Simulation summary

Within r2SCAN+D3(BJ), Ag₂BaGeSSe₃ (space group P1) (uniaxial [100] strain of +2%) is found to have a calculated min. direct gap of 0.856 eV.
Within HSEsol, rutile-type magnesium hydride (P = 4.5 GPa) is found to have a calculated min. direct gap of 5.857 eV.
Within HSE, BeZnTe2 (space group I-42d) is found to have a calculated min. direct gap of 2.854 eV and a harmonic average of the effective mass of holes over crystal directions of 0.271 m_0.
Within DFT-LDA, TlTaF6 (space group R-3m) is found to have a calculated min. direct gap of 4.455 eV.
Within HSE, Zn₄CdSeTe₄ (space group R3m) (+1.2% biaxial strain parallel to (101̄0)) is found to have a calculated min. direct gap of 1.147 eV, a total energy per atom referenced to zero strain of 2.243 meV atom⁻¹ and an average in-plane stress (tensile positive) of 1.020 GPa.
In₂ScBN₄ (space group C2/m) was studied in HSE, where its calculated min. direct gap equals 1.389 eV.
Within HSE, Y₂CN₂O₂ (space group P3̄m1) (-3% biaxial strain parallel to (0001)) is found to have a calculated min. direct gap of 5.367 eV.
Na2SnTeO6 (space group R3) was studied in DD-RSH-CAM, where its calculated min. direct gap equals 6.649 eV.
Within GGA-PBEsol, AlGaBaSe₄ (space group P4/nbm) (+0.75% biaxial strain parallel to (001)) is found to have a calculated min. direct gap of 2.100 eV.
Within GW (G0W0@HSE06), BaGe₂Br₆ (space group C2/m) is found to have a calculated min. direct gap of 4.120 eV.
Within GGA-PBEsol, NaSe (sodium diselenide) (space group C2/m) is found to have a calculated min. direct gap of 0.692 eV.
In₂TeSe (space group P6̄m2) was studied in r2SCAN+D3(BJ), where its calculated min. direct gap equals 0.417 eV.
ZrRuFeSi (space group F-43m) was studied in r2SCAN+rVV10, where its calculated min. direct gap equals 0.684 eV.
Within mBEEF, GeSi₄C₅ (space group I4̄m2) (constrained to the SnSi₄C₅ lattice) is found to have a calculated min. direct gap of 2.104 eV.
Within HSE, Zn₃HgS₄ (space group Cm) (P = 0.5 GPa) is found to have a calculated min. direct gap of 2.262 eV.
Within GGA-PBEsol, c-boron nitride (under +2.25% shear between [110] and [001]) is found to have a calculated min. direct gap of 8.393 eV. As measured, BN (hexagonal (h-BN), P63/mmc) has a smallest direct gap of 6.4 eV (film, 300 K, photocurrent spectroscopy).